Simulation summary

Within hybrid DFT (HSE06), Si2CGe in P-4m2 (-0.5% uniaxial strain along [100]) is found to have a mean atomic volume of 15 Å3/atom.
Within DFT (LDA), NaSr2AcTe3Se in Pm is found to have a mean atomic volume of 33 Å3/atom.
orthorhombic indium aluminum nitride (InAl2N3) in Imm2 (+3.6% biaxial strain parallel to (001)) was studied in DFT-PBEsol, where its mean atomic volume equals 12 Å3/atom.
Within DFT (r2SCAN), rhombohedral Zn3Mg2S3Se2 in R3m is found to have a mean atomic volume of 22 Å3/atom.
Within CAM-B3LYP, Li2NaInCl6 in R3 (-0.8% biaxial strain in the (10-10) plane) is found to have a mean atomic volume of 22 Å3/atom.
rhombohedral intermetallic BaRh2Sn in R-3m was studied in AM05, where its mean atomic volume equals 25 Å3/atom.
rhombohedral trihafnium tetranitride in R-3m was studied in r2SCAN+SOC, where its mean atomic volume equals 12 Å3/atom. In the lab, Hf3N4 (I-43d) shows a volume of 10.75 Å³/atom (diffraction).
Within hybrid DFT (HSE06), rhombohedral FeBiB2O6 in R-3 (remark: not the ground state) is found to have a mean atomic volume of 11 Å3/atom.
rhombohedral Ga5P3AsSb in R3m was studied in r2SCAN+D4, where its mean atomic volume equals 22 Å3/atom.
Within PET-OMat-S (machine-learned potential), Ag2B in P63/mmc is found to have a mean atomic volume of 14 Å3/atom.
Within MS-B86bl, tetragonal LiNaSeO4 in I-4 is found to have a mean atomic volume of 16 Å3/atom.
trigonal Pt3SeS3Te2 in P3m1 (+1.2% biaxial strain parallel to (0001)) was studied in r2SCAN+D3(BJ), where its mean atomic volume equals 20 Å3/atom.
LaHg3Si in Fmm2 was studied in SOGGA, where its mean atomic volume equals 23 Å3/atom.
Within PET-MAD-S 1.6 (machine-learned potential), ZrNbGa in I4/mmm is found to have a mean atomic volume of 19 Å3/atom.
half-Heusler IrTiAs was studied in DFT-PBEsol, where its mean atomic volume equals 17 Å3/atom.
Zr2NbSb in Ama2 was studied in DFT (r2SCAN), where its mean atomic volume equals 21 Å3/atom.
cubic intermetallic MgTaIr2 in Fm-3m was studied in rev-vdW-DF2, where its mean atomic volume equals 16 Å3/atom.
Within SevenNet-0 (machine-learned potential), trigonal magnesium cadmium beryllium telluride (MgCdBe4Te6) in P3m1 is found to have a mean atomic volume of 26 Å3/atom.
Rb2Pb2S3 in C2/m was studied in PET-MAD-S 1.6+D3(BJ) (machine-learned potential), where its mean atomic volume equals 32 Å3/atom.
tetragonal calcium lithium antimonide (CaLiSb) in I4/mmm was studied in DFT (r2SCAN), where its mean atomic volume equals 26 Å3/atom.
Sr2CuO3 in Immm (+2% uniaxial strain along [001]) was studied in PET-MAD-S 1.6 (machine-learned potential), where its mean atomic volume equals 15 Å3/atom. Measurements on unstrained Sr2CuO3 (Immm) find a volume of 14.54 Å³/atom (diffraction).
Within DFT (r2SCAN), trigonal titanium aluminum oxide (Ti6Al2O) in P-3m1 is found to have a mean atomic volume of 15 Å3/atom.
Within AM05, tetragonal intermetallic YCoAl5 in P4/mmm is found to have a mean atomic volume of 17 Å3/atom.
Within TM, tetragonal intermetallic NbRuPt2 in P4/mmm is found to have a mean atomic volume of 15 Å3/atom.